DFT results

SevenNet-l3i5 (machine-learned potential) gives monoclinic ZrV3Si8 in Cm, monoclinic an average volume per atom of 13.9 Å3/atom.
SevenNet-0 (machine-learned potential) predicts that trigonal YAl4BN6 in P3m1, trigonal has an average volume per atom of 11.0 Å3/atom.
PET-OMat-S (machine-learned potential) gives hexagonal close-packed Mg (at p = 1.5 GPa) an average volume per atom of 21.7 Å3/atom. In experiments on Mg (P63/mmc) at ambient pressure, the volume is 23.24 Å³/atom (diffraction).
SevenNet-l3i5 (machine-learned potential) gives Hg2SSe in P4/nmm an average volume per atom of 23.3 Å3/atom.
MACE-MPA-0 (machine-learned potential) predicts that monoclinic BiSb in P2_1/m, monoclinic (uniaxial [001] strain of -3%) has an average volume per atom of 34.4 Å3/atom.
r2SCAN gives layered LiCoO2 in R-3m (+3% biaxial strain in the (0001) plane) an average volume per atom of 8.3 Å3/atom. Experiment gives unstrained LiCoO2 (R-3m) a volume of 8.04 Å³/atom (298 K, diffraction).
vdW-DF-cx predicts that rhombohedral InAlPCl in R3m, rhombohedral has an average volume per atom of 23.3 Å3/atom.
PET-OMat-S (machine-learned potential) predicts that monoclinic WMoSi4 in P2, monoclinic has an average volume per atom of 13.6 Å3/atom.
PBE gives ErVO4 in I-4m2 an average volume per atom of 13.6 Å3/atom. Experiment gives ErVO4 (I41/amd) a volume of 13.17 Å³/atom (diffraction).
PET-OMAD-S (machine-learned potential) predicts that SC16 GaAs in Pa-3, cubic has an average volume per atom of 20.9 Å3/atom. Experiment gives GaAs (F-43m) a volume of 22.59 Å³/atom (diffraction).
PET-OMat-S (machine-learned potential) gives Ti3MoSi4 in Pmmm an average volume per atom of 14.6 Å3/atom.
LDA predicts that orthorhombic MnFePtNi in Pmmm, orthorhombic (remark: doubtful) has an average volume per atom of 11.5 Å3/atom.
PBEsol gives Ti4CN3 in Pm-3m (at 2.5 GPa) an average volume per atom of 9.3 Å3/atom.
PBEsol predicts that Ag2LaNdO4 in I-4m2 has an average volume per atom of 15.7 Å3/atom.
PET-OMat-S (machine-learned potential) gives monoclinic CoNiAl in Cm, monoclinic (under biaxial strain of -2% in the (001) plane) an average volume per atom of 11.3 Å3/atom.
PET-OMAD-S (machine-learned potential) predicts that HfTi2V3N6 in C2/m (+2% uniaxial strain along [001]) has an average volume per atom of 9.4 Å3/atom.
PW91 gives tetragonal AuNiCu4Ga4 in P4mm, tetragonal an average volume per atom of 14.2 Å3/atom.
PBEsol predicts that rhombohedral InScZnO4 in R3m, rhombohedral (under biaxial strain of +1.6% in the (11-20) plane) has an average volume per atom of 12.8 Å3/atom.
MACE-MPA-0+D3(BJ) (machine-learned potential) predicts that tetragonal CaZnO2 in P-4m2, tetragonal (under biaxial strain of -1.5% in the (001) plane) has an average volume per atom of 13.3 Å3/atom.
PBE gives monoclinic NbSb2 in C2/m, monoclinic (under biaxial strain of -1.2% in the (010) plane) an average volume per atom of 22.7 Å3/atom. In the lab, unstrained NbSb2 (C2/m) shows a volume of 22.35 Å³/atom (diffraction).
r2SCAN+rVV10 predicts that tetragonal MgSnSe2 in P4/nmm, tetragonal has an average volume per atom of 28.9 Å3/atom.
PBE gives GaP in P-6m2 an average volume per atom of 17.8 Å3/atom. As measured, GaP (F-43m) has a volume of 20.24 Å³/atom (diffraction).
r2SCAN gives trigonal TiTaWCo9 in P3m1, trigonal (uniaxial [0001] strain of +2.4%) an average volume per atom of 11.5 Å3/atom.
PBE gives hexagonal La2ScGaO6 in P-6m2, hexagonal an average volume per atom of 14.9 Å3/atom.